1. CoPtSi2 (P4mm, tetragonal): PET-OMat-S (machine-learned potential) bulk modulus B 191 GPa
2. BaSrCuO2Te (P4mm, tetragonal), superlattice with 1/1 periodicity: MACE-MPA-0 (machine-learned potential) bulk modulus B 59 GPa
3. MnFe6Co (Amm2, orthorhombic): MEAM (force field) bulk modulus B 179 GPa
4. gallium(III) antimonide-I: PET-MAD-S 1.6 (machine-learned potential) bulk modulus B 49 GPa [experimental value: bulk modulus = 57 GPa]
5. FePtNi2 (Pmm2, orthorhombic): MACE-MPA-0 (machine-learned potential) bulk modulus B 213 GPa
6. Ag2Cu4SnAu (P3m1), 1 + 1 superlattice: PET-OMAD-S (machine-learned potential) bulk modulus B 115 GPa
7. In2Al2PNSb2 (P3m1, trigonal), superlattice with 1/1 periodicity: MACE-MPA-0 (machine-learned potential) bulk modulus B 60 GPa
8. Cs2MgCdBr6 (P-3m1, trigonal), superlattice with 1/1 periodicity: PET-MAD-S 1.6+D3(BJ) (machine-learned potential) bulk modulus B 16 GPa
9. TaNbC (P3m1, trigonal): SevenNet-0 (machine-learned potential) bulk modulus B 232 GPa
10. AgCuAl (I4mm, tetragonal): MACE-MPA-0 (machine-learned potential) bulk modulus B 98 GPa
11. HfBiZn (P4/mmm, tetragonal), superlattice with 1/1 periodicity: PET-OMat-S (machine-learned potential) (remark: doubtful: it relaxed to a cell whose proportions differ from the given one's by over 8%) bulk modulus B 41 GPa
12. TiNbC (P3m1, trigonal): PET-OMat-S (machine-learned potential) bulk modulus B 167 GPa
13. Ge2SiCAs4O2 (P1, triclinic), superlattice with 1/1 periodicity: MACE-MPA-0 (machine-learned potential) bulk modulus B 31 GPa
14. Cd3HgSe2Te2 (P3m1, trigonal): DFT (LDA) bulk modulus B 50 GPa
15. SnSi2 (I41/amd, tetragonal): GFN1-xTB (tight binding) bulk modulus B 77 GPa
16. Cs2Pb2Br3Cl3 (R-3m, rhombohedral), superlattice with 1/1 periodicity: PET-OMat-S (machine-learned potential) bulk modulus B 20 GPa
17. LaCoNiGe2 (P4/nmm, tetragonal), superlattice with 1/1 periodicity: PET-OMat-S (machine-learned potential) bulk modulus B 103 GPa
18. SrCaFe2O4 (P4/mmm, tetragonal), superlattice with 1/1 periodicity: PET-OMat-S (machine-learned potential) bulk modulus B 97 GPa
19. Co2Ir2NiCu3 (P2, monoclinic), superlattice with 1/1 periodicity: MACE-MPA-0 (machine-learned potential) bulk modulus B 196 GPa
20. Ni4Co (I4/m): SevenNet-l3i5 (machine-learned potential) bulk modulus B 222 GPa
21. CsRbSe (P4/nmm), 1 + 1 superlattice: PET-OMat-S (machine-learned potential) bulk modulus B 13 GPa
22. Cu2OSe (C2, monoclinic): MACE-MPA-0 (machine-learned potential) (remark: doubtful) bulk modulus B 77 GPa
23. Mn2CuCoSnGe (P3m1, trigonal), superlattice with 2/2 periodicity: PET-OMat-S (machine-learned potential) bulk modulus B 94 GPa
24. Zn2PBr (P3m1, trigonal): PET-OMat-S+D3(BJ) (machine-learned potential) bulk modulus B 34 GPa